Computed values

r²SCAN gives a (130)-oriented surface of BiSn3Pr2 in #65 a surface energy γ of 0.73 J m⁻².
When Y2BaO4 (Pnma) is measured, the linear thermal expansion coefficient is 10.8 10⁻⁶/K (polycrystal, 88% dense, 300 to 1000 K, dilatometry). r²SCAN gives Y2BaO4 in #62 a mean linear thermal expansion coefficient at room temperature within the full quasi-harmonic approximation (r2SCAN) of 10.0 10⁻⁶/K and a proportion of the positive part of the thermal expansion coefficient α at room temperature cancelled by phonons with Grüneisen parameter γ < 0, from the r2SCAN functional of 0.00 %.
r2SCANh gives Al2CoO4 spinel a volume of 9.4 Å^3/atom.
r²SCAN predicts that a (010)-oriented surface of ordered Mg0.2Zn0.8O in #36 has a VBM depth below vacuum of 5.85 eV.